{"formula": "Ni2AuSn", "sg": "P4/mmm, tetragonal", "case": "+3.6% equibiaxial strain in (001), other strain components zero", "xc": "PBE", "DOS within ~0.2 eV of EF [states/eV per atom]": 0.650, "⟨vF⟩ [10⁵ m/s]": 3.494, "E_strained − E_unstrained [meV per atom]": 33.03, "mean in-plane stress (negative in compression) [GPa]": 8.851}
{"formula": "TaNbSiGe", "sg": "Pmm2, orthorhombic", "case": "pressure: 1.5 GPa", "xc": "LDA", "theoretical band-gap energy [eV]": 0.0}
{"formula": "SnSiO4", "sg": "Pnc2, orthorhombic", "xc": "rigid-ion Morse (force field)", "remark": "doubtful: it relaxed to a cell whose proportions differ from the given one's by over 8%", "lowest q = 0 optical phonon frequency ν_opt (minus sign if imaginary) [cm⁻¹]": 170.9}
{"formula": "HfNbSi2O8", "sg": "P2, monoclinic", "case": "under uniaxial strain of -1.2% in the [100] direction", "xc": "PBE", "lattice parameter a [Å]": 5.203, "lattice parameter b [Å]": 5.378, "length of lattice vector c [Å]": 5.312, "mass density [g cm⁻³]": 5.722, "⟨dNN⟩ [Å]": 1.839, "smallest first-neighbour distance of hafnium [Å]": 2.058}
{"formula": "Ba2Bi", "sg": "I4/mmm, tetragonal", "case": "+2% equibiaxial strain in (001), other strain components zero", "xc": "PBE", "DOS within ~0.2 eV of EF [states/eV per atom]": 0.581, "E_strained − E_unstrained [meV per atom]": 4.589, "mean in-plane stress (negative in compression) [GPa]": 0.809}
{"formula": "potassium iodide", "sg": "Fm-3m, cubic", "xc": "r2SCAN", "average volume per atom [A^3/atom]": 45, "expt.": "volume 44.09 Å³/atom (diffraction)"}
{"formula": "Hg2SeTe", "sg": "R3m, rhombohedral", "xc": "LDA", "lowest q = 0 optical phonon frequency ν_opt (minus sign if imaginary) [cm⁻¹]": 19.65}
{"formula": "GeC3O8", "sg": "C2, monoclinic", "xc": "HSE06@PBE", "theoretical minimum direct band gap [eV]": 6.503}
{"formula": "HfZrSiGeO8", "sg": "Imm2", "xc": "PBEsol", "electron band mass [m₀]": 0.43}
{"formula": "AlAu", "sg": "R-3m", "xc": "SevenNet-0 (machine-learned potential)", "lowest q = 0 optical phonon frequency ν_opt (minus sign if imaginary) [cm⁻¹]": 146.3}
{"formula": "cubic sodium metatantalate", "case": "pressure: 4 GPa", "xc": "PBE", "theoretical minimum direct band gap [eV]": 3.154, "expt.": "NaTaO3 (orthorhombic, Pnma) at ambient pressure: band gap 4.1 eV (direct)"}
{"formula": "rocksalt calcium monosulfide", "case": "under uniaxial strain of +1% in the [001] direction", "xc": "PBE", "theoretical minimum direct band gap [eV]": 3.169, "expt.": "unstrained CaS (Fm-3m): smallest direct gap 5.34 eV"}
{"formula": "cinnabar (mercury(II) sulfide)", "sg": "P3_221, trigonal", "xc": "r2SCAN", "remark": "doubtful", "lattice parameter a [Å]": 4.272, "avg. NN distance at the S site (4 neighbors) [Å]": 2.816, "expt.": "a = 4.14, c = 9.49 Å (cinnabar)"}
{"formula": "SnC7", "sg": "P-43m, cubic", "xc": "LAK", "hole effective mass (harmonic mean over directions) [m₀]": 0.349, "G_Hill [GPa]": 198.1, "VRH Young's modulus [GPa]": 475.6, "C11 [GPa]": 508.5, "C12 [GPa]": 142.5}
{"formula": "Hf3Ni2Si3", "sg": "Cmcm", "case": "+2% biaxial strain in the (001) plane", "xc": "r2SCAN", "average volume per atom [A^3/atom]": 15, "expt.": "unstrained Hf3Ni2Si3 (Cmcm): volume 15.35 Å³/atom (diffraction)"}
{"formula": "Sn2PbSi", "sg": "R3m", "xc": "PBE", "formation energy [eV atom⁻¹]": 0.2}
{"formula": "LaAgO2", "sg": "R-3m, rhombohedral", "case": "pressure: 5 GPa", "xc": "PBEsol", "theoretical minimum direct band gap [eV]": 2.904}
{"formula": "Hf2ZrS2Se4", "case": "2D form, under an in-plane biaxial strain of +2%", "xc": "HSE06@PBE", "theoretical band-gap energy [eV]": 1.8}
{"formula": "Sr2TaSnO6", "sg": "P4/mmm, tetragonal", "case": "pressure: 2.5 GPa", "xc": "PBE", "DOS within ~0.2 eV of EF [states/eV per atom]": 0.199}
{"formula": "Sr2ZrHfO6", "sg": "P4/mmm, tetragonal", "xc": "PBE", "average volume per atom [A^3/atom]": 14}
{"formula": "GeSi2O6", "sg": "C222, orthorhombic", "case": "-1.5% equibiaxial strain in (001), other strain components zero", "xc": "PBE", "⟨dNN⟩ [Å]": 1.627, "smallest first-neighbour distance of oxygen [Å]": 1.609, "d_max from O to its first coordination shell [Å]": 1.734}
{"formula": "K2GeAs2", "sg": "Ibam, orthorhombic", "xc": "PBEsol", "electron band mass [m₀]": 1.08}
{"formula": "Cd2BiCl", "sg": "R-3m, rhombohedral", "xc": "PET-OMat-S (machine-learned potential)", "formation energy [eV atom⁻¹]": -0.3}
{"formula": "2H-aluminium nitride", "case": "under uniaxial strain of +2% in the [0001] direction", "xc": "mBJ", "electron band mass [m₀]": 0.33}
{"formula": "K2TaNbO6", "sg": "P4/mmm, tetragonal", "xc": "PBEsol", "lowest q = 0 optical phonon frequency ν_opt (minus sign if imaginary) [cm⁻¹]": -168.9, "average electronic part of the relative permittivity": 5.994, "mean long-wavelength refractive index": 2.448, "expt.": "KTa0.5Nb0.5O3 (alloy): refractive index 2.275 (film, at 488 nm)"}
{"formula": "Ga5P2As2Sb", "sg": "I-4m2, tetragonal", "case": "biaxially strained by +3.6% in the (001) plane", "xc": "TPSS", "hole effective mass (harmonic mean over directions) [m₀]": 0.084}
{"formula": "Ni2GaAs", "sg": "Pmc21", "case": "+1% biaxial strain in the (001) plane", "xc": "PBEsol", "theoretical band-gap energy [eV]": 0.0}
{"formula": "BaNCSCl", "sg": "P2_1/m, monoclinic", "case": "under uniaxial strain of +1.5% in the [010] direction", "xc": "PBEsol", "average volume per atom [A^3/atom]": 22, "expt.": "unstrained BaNCSCl (P21/m): volume 23.32 Å³/atom (diffraction)"}
{"formula": "CSi7", "sg": "P3m1, trigonal", "xc": "MEAM (force field)", "average volume per atom [A^3/atom]": 17}
{"formula": "SnGe", "sg": "Imm2, orthorhombic", "case": "under uniaxial strain of +1% in the [010] direction", "xc": "r2SCAN", "DOS within ~0.2 eV of EF [states/eV per atom]": 0.057, "E_strained − E_unstrained [meV per atom]": 0.693, "axial stress under uniaxial loading (tensile positive) [GPa]": 0.858}
{"formula": "HfMoO5", "sg": "Cm, monoclinic", "case": "Cm configuration, 71% heteroatomic pairs", "xc": "r2SCAN", "average volume per atom [A^3/atom]": 14}
{"formula": "SnMgSiGeN4", "sg": "Cm", "case": "+1% biaxial strain in the (001) plane", "xc": "PBEsol", "average volume per atom [A^3/atom]": 13}